Simulation summary

DFT (PBEsol) run on rock-salt ScN (Fm-3m) finished: density = 4.377 g/cm³, mean distance to the nearest neighbour = 2.236 Å, lattice constant a = 4.473 Å, mean distance from the N site to its 6 nearest neighbours = 2.236 Å [experimental value: density 4.21 g/cm³ (cubic, theoretical density), a = 4.44 Å (diffraction)]
DFT (PBEsol) run on Ba2ZrTiO6 (#123) finished: density = 6.213 g/cm³, mean distance to the nearest neighbour = 2.169 Å, lattice constant a = 4.096 Å, lattice constant c = 8.121 Å, mean distance from the Ba site to its 12 nearest neighbours = 2.888 Å
DFT (PBEsol) run on K2LiTe3 (#63) finished: density = 3.779 g/cm³, mean distance to the nearest neighbour = 3.171 Å, lattice constant a = 14.93 Å, lattice constant b = 8.958 Å, lattice constant c = 6.148 Å, mean distance from the K site to its 6 nearest neighbours = 3.486 Å
DFT (PBEsol) run on Na3Fe3PtO8 (#166) (remark: not the ground state; doubtful: the cells may be in different spin or electronic states, so their differences needn't come from the stated change) finished: density = 5.450 g/cm³, mean distance to the nearest neighbour = 2.098 Å, lattice constant a = 6.027 Å, lattice constant c = 16.26 Å, mean distance from the Pt site to its 6 nearest neighbours = 2.020 Å
PBE+D3(BJ) run on BiTe (P63/mmc), started as wurtzite finished: density = 6.920 g/cm³, mean distance to the nearest neighbour = 3.108 Å, lattice constant a = 5.384 Å, lattice constant c = 6.435 Å, shortest distance from Bi to another atom = 3.108 Å [experimental value: BiTe (tsumoite, P-3m1): density 8.16 g/cm³ (natural mineral, directly measured)]
DFT-LDA run on Ta3WC4 (#15) finished: density = 15.25 g/cm³, mean distance to the nearest neighbour = 2.177 Å, lattice constant a = 10.72 Å, lattice constant b = 6.215 Å, lattice constant c = 5.369 Å, β of the conventional cell = 109.5 °
PBE+D3(BJ) run on WCTe (#36) finished: density = 10.85 g/cm³, mean distance to the nearest neighbour = 2.222 Å, lattice constant a = 2.963 Å, lattice constant c = 4.825 Å, mean distance from the W site to its 4 nearest neighbours = 2.175 Å
DFT (PBE) run on SbTaC2 (#186) (remark: doubtful) finished: density = 6.651 g/cm³, lattice constant c = 16.30 Å
DFT (PBE) run on Pb4CdSeTe4 (#160) finished: density = 7.720 g/cm³, mean distance to the nearest neighbour = 3.155 Å, lattice constant a = 4.536 Å, lattice constant c = 55.43 Å, mean distance from the Cd site to its 6 nearest neighbours = 3.048 Å
PBE+D3(BJ) run on AlBNSb (#187) finished: density = 4.083 g/cm³, mean distance to the nearest neighbour = 2.008 Å, lattice constant a = 3.477 Å, lattice constant c = 6.740 Å, mean distance from the Sb site to its 3 nearest neighbours = 2.008 Å
DFT (PBEsol) run on SiGe (I-4m2) finished: density = 5.032 g/cm³, mean distance to the nearest neighbour = 2.558 Å, lattice constant a = 4.930 Å, lattice constant c = 2.735 Å, mean distance from the Si site to its 6 nearest neighbours = 2.617 Å
r2SCAN meta-GGA run on O3-potassium chromium disulfide, ferromagnetic (10-11) planes stacked antiferromagnetically finished: density = 3.168 g/cm³, mean distance to the nearest neighbour = 2.616 Å
DFT (PBEsol) run on Mg4TlSb (#166) finished: density = 4.543 g/cm³, mean distance to the nearest neighbour = 2.847 Å, lattice constant a = 4.771 Å, lattice constant c = 23.55 Å, mean distance from the Tl site to its 8 nearest neighbours = 2.852 Å
DFT (PBEsol) run on Ni2CoSn (#225) finished: density = 9.743 g/cm³, mean distance to the nearest neighbour = 2.537 Å, lattice constant a = 5.859 Å, mean distance from the Co site to its 8 nearest neighbours = 2.537 Å
DFT (PBEsol) run on NaGaOS (#156) finished: density = 3.456 g/cm³, mean distance to the nearest neighbour = 2.145 Å, lattice constant a = 3.372 Å, lattice constant c = 6.868 Å, mean distance from the Na site to its 4 nearest neighbours = 2.530 Å
DFT (PBEsol) run on Li7SbO6 (R3) finished: density = 3.422 g/cm³, mean distance to the nearest neighbour = 1.919 Å, lattice constant a = 5.553 Å, lattice constant c = 14.52 Å, mean distance from the Sb site to its 6 nearest neighbours = 2.016 Å [experimental value: a = 5.393, c = 15.084 Å (diffraction)]
DFT (PBE) run on BaYAg2O5 (#123) finished: density = 6.489 g/cm³, mean distance to the nearest neighbour = 2.234 Å, lattice constant a = 4.104 Å, lattice constant c = 7.929 Å, mean distance from the Ag site to its 5 nearest neighbours = 2.116 Å
DFT (PBEsol) run on HfSi5C5Sn (#156) finished: density = 5.320 g/cm³, mean distance to the nearest neighbour = 1.969 Å, lattice constant a = 3.156 Å, lattice constant c = 18.01 Å, mean distance from the Hf site to its 4 nearest neighbours = 2.769 Å
DFT (PBEsol) run on ScTiIr4 (F-43m) finished: density = 14.91 g/cm³, mean distance to the nearest neighbour = 2.715 Å, lattice constant a = 7.267 Å, mean distance from the Sc site to its 16 nearest neighbours = 3.046 Å
DFT (PBEsol) run on C15 LaPt2 (Fd-3m) finished: density = 15.14 g/cm³, mean distance to the nearest neighbour = 2.895 Å, lattice constant a = 7.743 Å, mean distance from the La site to its 16 nearest neighbours = 3.246 Å [experimental value: a = 7.755 Å (diffraction)]
DFT (PBEsol) run on inverse perovskite Sc3InN, (001) in-plane biaxial strain of -4.5% finished: density = 5.447 g/cm³, mean distance to the nearest neighbour = 2.314 Å, shortest distance from In to its first shell of neighbours = 2.982 Å, longest distance from In to its first shell of neighbours = 3.091 Å, strain normal to the (001) plane = 2.331 %
DFT (PBE) run on BaMnS3 (#194) finished: density = 4.267 g/cm³, mean distance to the nearest neighbour = 2.551 Å, lattice constant a = 6.733 Å, lattice constant c = 5.717 Å, mean distance from the Ba site to its 12 nearest neighbours = 3.436 Å
DFT (PBEsol) run on InGa2N2Sb (I-4m2) finished: density = 6.333 g/cm³, mean distance to the nearest neighbour = 2.150 Å, lattice constant a = 3.563 Å, lattice constant c = 16.69 Å, mean distance from the N site to its 4 nearest neighbours = 2.105 Å
DFT (PBEsol) run on half-Heusler HfPtGe finished: density = 12.98 g/cm³, mean distance to the nearest neighbour = 2.647 Å, lattice constant a = 6.113 Å, mean distance from the Hf site to its 4 nearest neighbours = 2.647 Å
PBE+D3(BJ) run on elemental antimony (#194) finished: density = 7.780 g/cm³, mean distance to the nearest neighbour = 3.260 Å, lattice constant a = 3.394 Å, lattice constant c = 5.210 Å, shortest distance from Sb to another atom = 3.260 Å [experimental value: a = 3.33, c = 5.23 Å (diffraction); Sb (R-3m): density 6.7 g/cm³ (cast)]
DFT (PBEsol) run on MnN (P63mc) finished: density = 6.023 g/cm³, mean distance to the nearest neighbour = 1.834 Å, lattice constant a = 2.908 Å, lattice constant c = 5.189 Å, shortest distance from Mn to another atom = 1.834 Å
DFT (PBE) run on W2VGeSi5 (#8) finished: density = 8.482 g/cm³, mean distance to the nearest neighbour = 2.598 Å, lattice constant a = 8.561 Å, lattice constant b = 3.227 Å, lattice constant c = 9.669 Å, β of the conventional cell = 112.2 °
r2SCAN meta-GGA run on RuTiCN (#156) finished: density = 7.250 g/cm³, mean distance to the nearest neighbour = 2.049 Å, lattice constant a = 2.910 Å, lattice constant c = 10.93 Å, mean distance from the Ti site to its 6 nearest neighbours = 2.145 Å
r2SCAN+D3(BJ) run on TlGaS2 (P3m1) finished: density = 5.832 g/cm³, mean distance to the nearest neighbour = 2.465 Å, lattice constant a = 3.747 Å, mean distance from the Tl site to its 4 nearest neighbours = 2.575 Å [experimental value: TlGaS2 (C2/c): density 5.72 g/cm³ (single crystal, 293 K)]
DFT (PBE) run on SnZnPF (#123) finished: density = 4.963 g/cm³, mean distance to the nearest neighbour = 2.381 Å, lattice constant a = 4.056 Å, lattice constant c = 4.761 Å, mean distance from the Zn site to its 2 nearest neighbours = 2.381 Å
DFT (PBEsol) run on BAl2N3 (#186) finished: density = 3.288 g/cm³, mean distance to the nearest neighbour = 1.719 Å, lattice constant a = 2.947 Å, lattice constant c = 14.34 Å, mean distance from the B site to its 4 nearest neighbours = 1.713 Å
DFT (PBEsol) run on CsCl-type YZn finished: density = 5.873 g/cm³, mean distance to the nearest neighbour = 3.049 Å, lattice constant a = 3.520 Å, mean distance from the Y site to its 8 nearest neighbours = 3.049 Å [experimental value: a = 3.558 Å (β' (ordered beta-brass type), single crystal, 4.2 K, X-ray diffraction)]